Simulation summary

## galena (PbS) (space group Fm-3m)
PET-OMat-S (machine-learned potential) results
remark: without LO-TO splitting
highest-frequency Γ mode without LO–TO splitting: 41 cm^-1
expt.: highest zone-centre phonon = 65 cm⁻¹ (at 300 K)

## GaAlBAs<sub>3</sub> (space group C222<sub>1</sub>, orthorhombic)
MACE-MPA-0 (machine-learned potential) results
remark: without LO-TO splitting
highest-frequency Γ mode without LO–TO splitting: 398 cm^-1

## K<sub>2</sub>YTe<sub>2</sub>F (space group Cmmm, orthorhombic)
PET-MAD-S 1.6 (machine-learned potential) results
remark: without LO-TO splitting
highest-frequency Γ mode without LO–TO splitting: 184 cm^-1

## PtNiSi (space group F-43m), at 5 GPa
PET-OMat-S (machine-learned potential) results
remark: without LO-TO splitting
highest-frequency Γ mode without LO–TO splitting: 277 cm^-1

## BaPbHf<sub>2</sub>O<sub>6</sub> (space group P4/mmm, tetragonal)
LDA results
remark: without LO-TO splitting
highest-frequency Γ mode without LO–TO splitting: 786 cm^-1

## MoS2, sheet, +1% uniaxial strain along a shortest lattice vector, other dimensions held
LDA results
remark: without LO-TO splitting
highest-frequency Γ mode without LO–TO splitting: 476 cm^-1

## wurtzite InAs (space group P63mc), +2% biaxial strain in the (0001) plane, other dimensions held
SevenNet-0 (machine-learned potential) results
remark: without LO-TO splitting
highest-frequency Γ mode without LO–TO splitting: 181 cm^-1
expt.: InAs (P63mc): highest zone-centre phonon = 217.2 cm⁻¹ (nanostructure, 78 K, Raman scattering)

## periclase (MgO), (111)-plane biaxial strain: -0.8%
PBE results
remark: without LO-TO splitting
highest-frequency Γ mode without LO–TO splitting: 386 cm^-1
expt.: unstrained MgO (rocksalt, Fm-3m): highest zone-centre phonon = 396.5 cm⁻¹ (single crystal, 295 K, infrared reflectance)

## 1T-TiSe<sub>2</sub>, at 4.5 GPa
GFN1-xTB (tight binding) results
remark: doubtful: it relaxed to a cell whose proportions differ from the given one's by over 8%; without LO-TO splitting
highest-frequency Γ mode without LO–TO splitting: 276 cm^-1

## HgGeN<sub>2</sub> (space group P-6m2, hexagonal)
vdW-DF results
remark: without LO-TO splitting
highest-frequency Γ mode without LO–TO splitting: 475 cm^-1

## MgScAlO<sub>4</sub> (space group R3m, rhombohedral), at 2 GPa
rigid-ion Morse (force field) results
remark: without LO-TO splitting
highest-frequency Γ mode without LO–TO splitting: 802 cm^-1
expt.: MgScAlO4 (alloy, R-3m) at ambient pressure: highest zone-centre phonon = 840 cm⁻¹ (polarised Raman scattering)

## Hg4SSe3 (space group Cm)
LDA results
remark: without LO-TO splitting
highest-frequency Γ mode without LO–TO splitting: 251 cm^-1